{"compound": "K2Hg2AsSb", "space_group": "P-6m2", "method": "MACE-MPA-0+D3(BJ) (machine-learned potential)", "shear modulus (Hill average) [GPa]": 15.34, "Young's modulus (Hill average) [GPa]": 38.74, "elastic constant C11 [GPa]": 75.90, "elastic constant C12 [GPa]": 39.96, "elastic constant C13 [GPa]": 12.35, "elastic constant C33 [GPa]": 22.66}
{"compound": "ZrV2TaSi8", "space_group": "C222, no. 21", "method": "PET-OMat-S (machine-learned potential)", "shear modulus (Hill average) [GPa]": 110.4, "Young's modulus (Hill average) [GPa]": 269.2, "Poisson's ratio (Hill average)": 0.219, "longitudinal speed of sound in a polycrystal [km/s]": 7.277, "transverse speed of sound in a polycrystal [km/s]": 4.366, "elastic Debye temperature [K]": 592.4}
{"compound": "HgTe", "space_group": "F-43m", "method": "PW91", "shear modulus (Hill average) [GPa]": 11.94, "Young's modulus (Hill average) [GPa]": 32.76, "elastic constant C44 [GPa]": 17.88, "transverse speed of sound in a polycrystal [km/s]": 1.266, "elastic Debye temperature [K]": 128.0, "lab value": "shear modulus 14.7 GPa, Young's modulus 39.4 GPa (290 K, Hill average from single-crystal stiffnesses), C44 21.2 GPa (cubic), Debye temperature 147 K"}
{"compound": "ScInN2", "space_group": "P4/mmm", "method": "PBEsol", "shear modulus (Hill average) [GPa]": 122.3, "Young's modulus (Hill average) [GPa]": 303.7, "elastic constant C11 [GPa]": 385.3, "elastic constant C12 [GPa]": 84.66, "elastic constant C13 [GPa]": 127.6}
{"compound": "Sn3SiGe4", "space_group": "P-43m, no. 215", "method": "PBE", "shear modulus (Hill average) [GPa]": 33.16, "Young's modulus (Hill average) [GPa]": 81.62, "elastic constant C11 [GPa]": 83.13, "elastic constant C12 [GPa]": 34.24, "elastic constant C44 [GPa]": 40.66}
{"compound": "SrZnO2", "space_group": "P4/mmm, no. 123", "method": "MACE-MPA-0 (machine-learned potential)", "shear modulus (Hill average) [GPa]": 58.07, "Young's modulus (Hill average) [GPa]": 147.6, "elastic constant C11 [GPa]": 180.5, "elastic constant C12 [GPa]": 72.65, "elastic constant C13 [GPa]": 63.30, "elastic constant C33 [GPa]": 206.0}
{"compound": "GeS", "space_group": "Fm-3m, no. 225", "method": "r2SCAN+rVV10", "shear modulus (Hill average) [GPa]": 54.99, "Young's modulus (Hill average) [GPa]": 131.0, "energy relative to the Pnma structure [meV/atom]": 99.30, "Poisson's ratio (Hill average)": 0.191, "longitudinal speed of sound in a polycrystal [km/s]": 5.662, "transverse speed of sound in a polycrystal [km/s]": 3.500}
{"compound": "rhombohedral LiNbO3", "space_group": "R3c, no. 161", "method": "SevenNet-0+D3(BJ) (machine-learned potential)", "shear modulus (Hill average) [GPa]": 50.45, "Young's modulus (Hill average) [GPa]": 130.3, "elastic constant C11 [GPa]": 171.4, "elastic constant C12 [GPa]": 65.94, "elastic constant C13 [GPa]": 67.24, "elastic constant C33 [GPa]": 193.4, "lab value": "shear modulus 66.2 GPa (trigonal, single crystal, 293 K, Hill average of single-crystal constants, adiabatic, resonance), Young's modulus 170 GPa, C11 192 GPa (trigonal ferroelectric, point group 3m, single crystal, 298 K, impedance spectroscopy resonance), C12 53 GPa (trigonal, single crystal, 298 K), C13 75 GPa (single crystal, constant field), C33 245 GPa (trigonal, single crystal, 298 K)"}
{"compound": "NbFeBi", "space_group": "F-43m, no. 216", "system": "in the unit cell of NbFeSb", "method": "r2SCAN", "shear modulus (Hill average) [GPa]": 77.42, "Young's modulus (Hill average) [GPa]": 206.9, "elastic constant C11 [GPa]": 377.3, "elastic constant C12 [GPa]": 127.3, "elastic constant C44 [GPa]": 55.61}
{"compound": "MnCd2ZnO4", "space_group": "P3m1, no. 156", "method": "PET-OMat-S (machine-learned potential)", "shear modulus (Hill average) [GPa]": 24.75, "Young's modulus (Hill average) [GPa]": 68.61, "elastic constant C11 [GPa]": 130.8, "elastic constant C12 [GPa]": 80.38, "elastic constant C13 [GPa]": 83.88, "elastic constant C33 [GPa]": 148.4}
{"compound": "Zr3Ti3In2C2", "space_group": "P4mm, no. 99", "method": "SevenNet-l3i5 (machine-learned potential)", "shear modulus (Hill average) [GPa]": 55.77, "Young's modulus (Hill average) [GPa]": 147.5, "energy relative to the P-4m2 order [meV/atom]": 10.50}
{"compound": "Ga5AlN6", "space_group": "Cm", "method": "GFN1-xTB (tight binding)", "shear modulus (Hill average) [GPa]": 52.08, "Young's modulus (Hill average) [GPa]": 132.6, "Poisson's ratio (Hill average)": 0.274, "Vickers hardness (empirical estimate) [GPa]": 7.863, "longitudinal speed of sound in a polycrystal [km/s]": 5.810, "transverse speed of sound in a polycrystal [km/s]": 3.244}